compound; symmetry; case; method; remark; result; expt.
orthorhombic scandium orthotantalate; Cmmm; V_O× (next to 1 Sc and 2 Ta), 24-atom cell; PBE; -; "mean outward NN displacement Δr around the defect -0.018 Å; largest displacement of a host atom 0.264 Å"; -
hexagonal Al2 Bi2 Cl8 Cu2 S3; P6₃/m; -; HSE06; -; computed bandgap 2.21 eV; -
rhombohedral Ir1 Pd1; R3̄m; (101̄1) face, 4.8 Å film; PBE; -; DOS near EF (about ±0.2 eV) 1.471 states/eV per atom; -
Hg1 In2; -; (100) slab, about 9 Å thick, with Au for the outermost Hg; LDA; doubtful; DOS near EF (about ±0.2 eV) 0.486 states/eV per atom; -
Zr; -; (0001) film, about 13 Å thick, with Sc for the outermost Zr; PBEsol; -; work function 3.89 eV; -
rhombohedral Cu3 Se1 Ta1 Te3; R3m; -; r2SCAN; doubtful: it includes the strain energy of another functional's geometry; Cu₃TaTe₄–Cu₃TaSe₄ mixing energy (P4̄3m endmembers as reference) 1.483 meV atom⁻¹; -
orthorhombic Al1 Ta1; Cmmm; (010) face, 19.0 Å film; PBE; -; "average nearest-neighbor distance 2.805 Å; geometric slab thickness excluding atomic radii 16.83 Å; shortest interatomic contact 2.747 Å"; -
ordered Sn₀.₅Si₀.₅STe₀.₇₅Se₀.₂₅; -; ultrathin sheet; vdW-DF-C09; doubtful; work function 4.79 eV; -
rhombohedral indium gallium zinc oxide; R3m; Ge_Ga, 1 in 4; PET-OMat-S (machine-learned potential); -; substitutional energy 1.50 eV; -
pyrite-type nickel disulphide; Pa3̄; (110) face, 3.9 Å film; r2SCAN; doubtful: it includes the strain energy of another functional's geometry; surface formation energy 0.63 J/m²; -
beta-tungsten diphosphide; -; (010) face, 22.3 Å film; AM05; -; DOS near EF (about ±0.2 eV) 0.301 states/eV per atom; -
hexagonal ordered In₀.₅Ga₀.₅S; P6₃mc; -; PET-MAD-S 1.6+D3(BJ) (machine-learned potential); -; volume 23.8 Å3/atom; -
cubic Ge3 V1; Pm3̄n; -; PBEsol; -; "DOS near EF (about ±0.4 eV) 0.643 states/eV per atom; spin polarization P close to the Fermi level -19.86 %; largest local magnetic moment (spin contribution) 1.305 μB"; -
stishovite (silicon(IV) oxide); P4₂/mnm; (100) face, 8.4 Å film; PBEsol; -; "average nearest-neighbor distance 1.735 Å; geometric slab thickness excluding atomic radii 8.091 Å; shortest interatomic contact 1.692 Å"; -
tetragonal Au1 Cu1 Sn1; I4/mmm; (001) face, 6.5 Å film; PBE; -; surface formation energy 0.56 J/m²; -
rhombohedral C2 Nb1 Ti1; R3̄m; (112̄0) face, 4.6 Å film; LDA; -; DOS near EF (about ±0.2 eV) 0.545 states/eV per atom; -
NbRh; P4/mmm; Zr substituting for Nb, 1 in 16; r2SCAN; -; DOS near EF (about ±0.4 eV) 0.830 states/eV per atom; -
monoclinic Ni1 Pd1; C2/m; -; PBEsol; -; "cell parameter a 8.779 Å; lattice constant b 2.662 Å; c-axis lattice parameter 4.440 Å; lattice parameter β (conventional cell) 103.4 degrees"; -
trigonal S1 Se1 Sn1; P3m1; ultrathin sheet, 2 layers; PET-MAD-S 1.6+D3(BJ) (machine-learned potential); -; cleaving energy 0.31 J/m²; -
bcc elemental tantalum; -; (110) face, 11.6 Å film; PET-OMat-S (machine-learned potential); -; surface formation energy 2.22 J/m²; Ta (Im-3m): mean surface energy = 2.5 J/m² (solid at melting point)
orthorhombic Al1 As4 B3 In4 Sb4; Imm2; -; PBE; -; DOS near EF (about ±0.4 eV) 0.173 states/eV per atom; -
A15 Nb₃Ga; -; Zr_Nb, 1 in 24; PBE; -; DOS near EF (about ±0.4 eV) 1.263 states/eV per atom; -
monoclinic ordered Ge₀.₇₅Si₀.₂₅O₂; C2/m; Ga_Si, 1 in 4; r2SCAN; -; "cell parameter a 8.757 Å; lattice constant b 5.677 Å; c-axis lattice parameter 4.379 Å; average distance from the dopant site to its 6 nearest neighbors 1.938 Å; change in cell volume per atom 1.818 %"; -
LiF; Fm-3m; (110) surface, 12.9 Å film; rSCAN; -; surface formation energy 0.93 J/m²; LiF (Fm-3m): surface energy = 0.34 J/m² (single crystal, solid-vapour)
trigonal Al2 As3 In1; P3m1; V_Al× (site 2 of 2), 24-atom cell, from the pure elements; LDA; doubtful; energy of formation 3.09 eV; -
tetragonal C1 Ge2 Si1; P4̄m2; Ge_Si×, 32-atom cell; r2SCAN; -; "mean outward NN displacement Δr around the defect 0.030 Å; largest displacement of a host atom 0.030 Å"; -
CdI2-type hafnium(IV) selenide; -; ultrathin sheet, 1 layer; PBE; -; EA 4.95 eV; -
tetragonal mercury(II) telluride; I4̄m2; (100) face, 5.9 Å film; LDA; -; DOS near EF (about ±0.2 eV) 0.408 states/eV per atom; -
cubic Au3 Cd1; Pm3̄m; -; PBE; -; DOS near EF (about ±0.2 eV) 0.319 states/eV per atom; -
tetragonal ordered Hf₀.₅Zr₀.₅O₂; P4̄m2; V_Zr×, 24-atom cell; SCAN; -; "total spin moment ms of the cell 4 μB; largest local magnetic moment (spin contribution) 0.665 μB"; -
monoclinic manganese thiophosphate; C2/m; ultrathin sheet, 2 layers; rev-vdW-DF2; not the ground state; work function 5.42 eV; MnPS3 (layered MPS3 structure, C2/m): work function = 5.45 eV (few layers, 13 layers, (001) face, ARPES secondary electron cutoff)
monoclinic zinc germanium dinitride; P2₁/c; (010) face, 6.4 Å film; LDA; doubtful: it includes the strain energy of another functional's geometry; surface formation energy 1.52 J/m²; -